Simulation summary

Al7As4Sb3 (R3), +2.4% strain applied along the [0001] axis | r2SCAN | calculated lowest direct bandgap: 1.937 eV
As2SO2 (P1), P1 configuration, 67% heteroatomic pairs | LDA | cell volume per atom: 18.2 A^3/atom
cinnabar-type HgSe, at 0.5 GPa | GW (G0W0 from PBE) | calculated band gap: 1.29 eV [lab value: HgSe (F-43m) at ambient pressure: band gap = 0.0 eV (zero-gap material)]
α-WO3 (P4/ncc), -1.5% strain applied along the [001] axis | r2SCAN (remark: doubtful: the cell's symmetry or starting geometry may have kept it from a lower structure) | cell volume per atom: 13.9 A^3/atom [lab value: unstrained WO3 (P4/ncc): volume = 13.74 Å³/atom (diffraction)]
In5BAlP7 (R3m) | PBEsol (remark: doubtful: the gap is so narrow that the bands may be crossed or inverted) | calculated lowest direct bandgap: 0.036 eV
Na2LiSbS4 (C2) | PBEsol | E_form: -0.75 eV/atom
C4H9As7 (P2_1/m) | LDA | electronic density of states near the Fermi level (within about 0.4 eV): 0.142 states/eV per atom
purple plague (AuAl2) | TM | electronic density of states near the Fermi level (within about 0.2 eV): 0.304 states/eV per atom | average electron speed at the Fermi level: 10.90 10⁵ m/s